{"compound": "GaAl3N4", "space_group": "Pmn21", "method": "HSE06", "calculated band gap [eV]": 5.0, "experiment": "GaAl3N4 (alloy, P63mc): band gap = 5.2 eV (film, doped, 295 K, photoluminescence)"}
{"compound": "Li2Mg2HfO5", "space_group": "C2/m", "method": "r²SCAN", "volume [Å³ per atom]": 10}